formula; symmetry; system; method; volume per atom [Å³ per atom]; lab value
YCoTiI7; P-1; -; r2SCAN+U+rVV10; 39.5; -
BaAg₄O₃; Pbcm; -; r2SCAN+rVV10; 17.7; -
ZrWO₄; P2₁/c; -; DFT-r2SCAN; 11.5; -
Sc₃MoN₅; P1̄; -; DFT-r2SCAN; 12.3; -
BaCu3PSe5; P1; -; DFT-r2SCAN; 24.3; -
Rh₅As₄P; Pnma; -; r2SCAN+rVV10; 15.1; -
PmTaBr₈; P1̄; -; r2SCAN+rVV10; 30.9; -
HfC₂O₅; P1; -; r2SCAN+rVV10; 12.4; -
IrWSe₅; P2₁; -; r2SCAN+rVV10; 21.0; -
magnesium niobate; P4₂/mnm; no spin; DFT-r2SCAN; 11.4; MgNb2O6 (Pbcn): volume = 11.31 Å³/atom (diffraction)
Ti₄Mn₄N; P4/mmm; -; DFT-r2SCAN; 13.8; -
Bi2O3; Pmn21; -; DFT-r2SCAN; 19.8; Bi2O3 (P-421c): volume = 16.91 Å³/atom (diffraction)